DFT results

* In8AuCa2 (#123): DFT (r2SCAN) cell volume per atom 25.2 A^3/atom
* Fe2YLuLi2H12 (#122): DFT (PBEsol) net spin moment 0.00 μB/atom
* chalcopyrite SnBeAs2 (#122): DFT (r2SCAN) cell volume per atom 22.3 A^3/atom
* AlYF6 (#225): DFT (r2SCAN) cell volume per atom 15.7 A^3/atom
* Ru2ZrSn (Fm-3m): hybrid DFT (HSE06) calculated Eg 0.49 eV
* V2TiCrSr4O12 (#65): r2SCAN+U magnetic energy difference ΔE = E_other − EFM (lowest-energy other order) -40 meV per magnetic atom
* PbSn9O20 (P2/m): r2SCAN+rVV10 calculated Eg 1.39 eV
* V2O5 (I4/mmm): r2SCAN+rVV10 formation energy per atom -2.44 eV per atom; vs experiment: V2O5 (Pmmn): formation enthalpy -1600 kJ/mol (298 K)
* Zn5CuPd3 (#12), (021) surface: DFT (r2SCAN) work function φ 4.46 eV
* ordered Ge0.9Si0.1 (#44): hybrid DFT (HSE06) calculated Eg 0.88 eV
* AlHfCN (#156): DFT (r2SCAN) net spin moment 0.00 μB/atom
* ordered Ba0.5Sr0.5F2 (#141): DFT (r2SCAN) direction-averaged CLTE at room temperature (full QHA with r2SCAN) 20.6 10⁻⁶/K, absolute ratio of negative- to positive-Grüneisen mode contributions to thermal expansion at room temperature, calculated with r²SCAN 0.00 %, mean linear CTE mismatch with 17 × 10⁻⁶/K at room temperature (r2SCAN) 1.6 10⁻⁶/K
* PdRb4 (#164): a learned potential, harmonic, on a structure that the potential relaxed and DFT didn't lowest Γ-point optical phonon frequency from a machine-learned potential (negative if imaginary) 5 cm^-1, ML-potential frequency of the top Gamma-point phonon excluding the LO shift 152 cm^-1, minimum phonon frequency over cell-doubling q-points with a machine-learned interatomic potential (negative values denote imaginary frequencies) 3 cm^-1, largest imaginary phonon frequency from a machine-learning potential (given as negative, 0 if none) 0 cm^-1, phonon ω_max (MLIP) 163 cm^-1, ⟨ωph⟩ (ML potential) 53 cm^-1
* Zr4YN6 (#63), (154) surface: DFT (r2SCAN) work function φ 2.68 eV
* SrNaI2Br (#62), (121) surface: DFT (r2SCAN) surface energy 0.21 J m-2
* ZrSrN2 (#166): hybrid DFT (HSE06) net spin moment 0.00 μB/atom
* ZrPtO4 (#65): DFT (r2SCAN) volumetric mass density 8.14 g/cc, signed distance to the hull of all other phases (positive above) 65 meV per atom, cohesive energy Ec 5.91 eV per atom
* AlMgSiP3 (#9): DFT (r2SCAN) net spin moment 0.00 μB/atom
* Nb3AlO8 (#115): DFT (r2SCAN) formation energy per atom -2.83 eV per atom
* BaIr2P2 (I4/mmm): DFT (r2SCAN) cell volume per atom 20.0 A^3/atom; vs experiment: volume 19.58 Å³/atom (diffraction)
* Y4MnGa12 (Im-3m): DFT (r2SCAN) highest magnetic moment on any atom 2.95 Bohr magnetons, saturation magnetic polarisation Js 0.09 T, Fermi-level spin polarization magnitude 12 %, magnetic energy difference ΔE = E_other − EFM (lowest-energy other order) 20 meV per magnetic atom
* Ga2NiLi (#123): r2SCAN+rVV10 bulk modulus B 89 GPa
* WCs2O2Cl2F2 (#44): DFT (r2SCAN) volumetric mass density 4.59 g/cc, signed distance to the hull of all other phases (positive above) 29 meV per atom, cohesive energy Ec 4.59 eV per atom
* ordered Mg0.5Cd0.5 (#123): DFT (PBEsol) net spin moment 0.00 μB/atom